First-principles data

crystal	space group	measured	functional	formation energy per atom [eV/atom]
Sr4NiAu	Pmc21	-	GGA-PBEsol	-0.26
Li₇F	#166	-	r²SCAN+rVV10	-0.76
La₂Ir₂GeAs	#44	-	r²SCAN	-1.05
NbOCl3·H2O	P21/c	-	r²SCAN	-1.61
Zn₃Te₂I₂	#115	-	r²SCAN+D4	-0.61
KH	Fm-3m	formation enthalpy -57.7 kJ/mol (powder, tabulated standard enthalpy of formation)	rev-vdW-DF2	-0.28
Zn2AsPSe6	P31m	-	rev-vdW-DF2	-0.22
KAg₅Se	#129	-	r²SCAN+rVV10	-0.30
(HF)₃(NF₃)	#1	-	r²SCAN+rVV10	-1.21
NaPb₂BiTe₄	#10	-	r²SCAN+rVV10	-0.53
UB₂	#191	formation enthalpy -161.5 kJ/mol (298 K)	r²SCAN	-0.60
Sr₂AsI	#166	-	HSE06	-1.61